| formula | symmetry | system | theory | result | measured |
|---|---|---|---|---|---|
| HgZn4SeTe4 | Cm | - | PBEsol+D3(BJ) | theoretical Eg (direct) 0.373 eV | - |
| CsAuSe2S(001) | C2/c | 3.5 Å thick layer | hybrid DFT (HSE06) | theoretical Eg (direct) 3.122 eV | - |
| LiCaCoH6(110) | F-43m | 7.1 Å thick layer | DFT (PBEsol) | theoretical Eg (direct) 1.901 eV | - |
| SnPtSSe3 | Cm | two-dimensional structure, 2 ML | HSE06+D3 | theoretical Eg (direct) 1.890 eV | - |
| RbAuTe | P63/mmc | (11-20) surface, 9.4 Å film | rSCAN | theoretical Eg (direct) 2.053 eV | - |
| Sr2ZnPAs(100) | P2_1/m | 7.0 Å thick layer | DFT (PBEsol) | theoretical Eg (direct) 0.471 eV | - |
| Mg2CdS2Se | Cmc21 | (100) surface, 6.2 Å film | r2SCAN+D4 | theoretical Eg (direct) 3.232 eV | - |
| Sn2ZnO3 | Pmn2_1 | two-dimensional structure, 1-layer | HSE06+D3(BJ) | theoretical Eg (direct) 3.035 eV | - |
| Bi3InSb2Te9 | Cm | - | HSE06+D3(BJ) | theoretical Eg (direct) 0.879 eV; hole effective mass (harmonic mean over directions) 0.284 m_e | - |
| ZrTiO4(001) | P2_1 | 10.2 Å thick layer | DFT (PBEsol) | theoretical Eg (direct) 2.579 eV | bulk ZrTiO4 (alloy, Pbcn): band gap 3.65 eV (diffuse reflectance at room temperature) |
| In4S3Se3 | Pm | two-dimensional structure, 1-layer | EV93 | theoretical Eg (direct) 0.868 eV | - |
| GeSi2(001) | I4_1/amd | H-terminated 12.4 Å slab | HSE12s | theoretical Eg (direct) 1.547 eV | - |